DFT results

GGA-PBEsol gives antiperovskite Sr3SnO (Pm-3m) (-2% biaxial strain in the (001) plane) a strain energy of 7.503 meV atom⁻¹ and an average of the two in-plane principal stresses (tension taken as positive) of -2.394 GPa.
EAM (force field) gives Pt3Ni5 (I-4m2) an elastic constant C$_{44}$ of 88.29 GPa, a ν (Hill average) of 0.368, a longitudinal wave velocity of the polycrystalline aggregate of 4.338 km/s, a transverse sound velocity v$_t$ of the polycrystalline aggregate of 1.983 km/s and a Debye temperature (elastic) of 290.5 K.
PET-OMat-S (machine-learned potential) gives Zn2Ge3 (C2/m) a K$_0$ of 61 GPa.
GGA-PBEsol predicts that Mn$_2$CoPt$_2$Pd$_3$ (Amm2, orthorhombic) (at 20 GPa) has a total magnetic moment per atom of 1.2 μ_B/atom.
HSE predicts that Zr$_2$CuAs$_2$ (P6$_3$/mmc, hexagonal) has an atomic volume of 18 Å^3/atom.
GAM gives CaAuO$_2$ (Cmmm, orthorhombic) a K$_0$ of 92 GPa.
PBEsol+DMFT gives iron digermanide (I4/mcm, tetragonal) (+1.5% uniaxial strain along [001]) a calculated E$_g$ of 0.0 eV. In the lab, unstrained FeGe2 (I4/mcm) shows a band gap of 0 eV (metallic, no gap).
r²SCAN gives PbCuF4 (C2/m) a lattice constant a of 6.019 Å, a b-axis lattice constant of 5.751 Å, a lattice parameter c of 5.413 Å, a mass per unit volume of 6.315 g cm⁻³, a mean nearest-neighbour (NN) spacing of 1.997 Å and an angle between the a and c axes of the conventional cell of 103.3 degrees.
HSE06+BSE gives C$_2$H$_5$NO$_2$ (P2$_1$, monoclinic) (at 4 GPa) an E$_b$ (lowest direct exciton) of 3.240 eV, an E$_{opt}$ (first bright exciton) of 5.805 eV and a real part of the complex refractive index at 589 nm with excitonic effects of 1.761.
r²SCAN gives LiFeS$_2$ (I-42d, tetragonal) an enthalpy of formation of -1.0 eV atom⁻¹.
GGA-PBEsol gives PtCdIn (P4/nmm, tetragonal) (remark: without LO-TO splitting) a highest Γ-point phonon frequency of 171 cm⁻¹.
N12 gives C$_{10}$H$_8$P$_3$O$_6$V (C2, monoclinic) (remark: doubtful) a CBM effective mass of 5.69 m0.